Compound  Space group  System  experiment  Theory  Remark  Result
rhombohedral SnHgS2  R3m  -  -  PBEsol  -  incompressibility 43 GPa
orthorhombic BaReN3  Cmcm  on the lattice of BaMnN3  -  r²SCAN  -  electronic density of states near the Fermi level (within about 0.2 eV) 0.277 states/eV per atom
KScTe2  P63/mmc  on the lattice of RbScTe2  -  PBEsol  without LO-TO splitting  highest phonon wavenumber at q = 0 (without LO–TO splitting) 240 cm-1
monoclinic ordered Al0.25In0.75P0.75Sb0.25  Pm  +2.4% uniaxial strain along [100]  -  r²SCAN  -  volume per atom 26.6 Å³ per atom
CrCo4  I4/m  -  -  PET-OMat-S (machine-learned potential)  -  incompressibility 129 GPa
Cd3HgZn2Se6  Cm  -  -  HSE06  -  formation energy per atom -0.72 eV per atom
monoclinic Ag2HgGeS2Se2  C2  -  -  MS1  doubtful: the gap is so narrow that the bands may be inverted  hole eff. mass (directional harmonic avg.) 0.258 m_e
tetragonal TiSi2C3  I-4m2  +0.75% uniaxial strain along [001]  -  LDA  -  volume per atom 11.0 Å³ per atom
La2GaSi2Ge  P-6m2  -  -  PBEsol  -  volume per atom 21.8 Å³ per atom
hexagonal Sc4InSnC2  P-6m2  -  -  r2SCAN+SOC  -  formation energy per atom -0.78 eV per atom
trigonal SrMgZn2Ge2  P-3m1  -2.4% biaxial strain in the (0001) plane  -  PET-MAD-S 1.6 (machine-learned potential)  -  strain energy per atom 11.24 meV/atom; mean in-plane stress σ∥ (positive = tensile) -3.863 GPa
tetragonal PdCuZn2  P4/mmm  -  -  LDA  -  electronic density of states near the Fermi level (within about 0.2 eV) 0.322 states/eV per atom; average vF 8.671 10⁵ m/s
L12 CrPd3  Pm-3m  -  -  PBEsol  not the ground state  formation energy per atom -0.05 eV per atom
hexagonal dicopper antimonide (Cu2Sb)  P63/mmc  -  Cu2Sb (P4/nmm): volume 16.28 Å³/atom (diffraction)  MACE-MPA-0 (machine-learned potential)  -  volume per atom 17.2 Å³ per atom
monoclinic ordered Cs0.5Rb0.5AlS2  C2  -  -  HSE06+BSE  -  n(589 nm) with excitonic effects 2.056
trigonal Na3ClBr2  P-3m1  -  -  PBEsol+SOC  -  c13 15.95 GPa; c33 36.10 GPa; c44 15.94 GPa; ν_VRH 0.260; longitudinal sound velocity vl (polycrystalline) 3.676 km/s; shear sound speed (polycrystalline) 2.094 km/s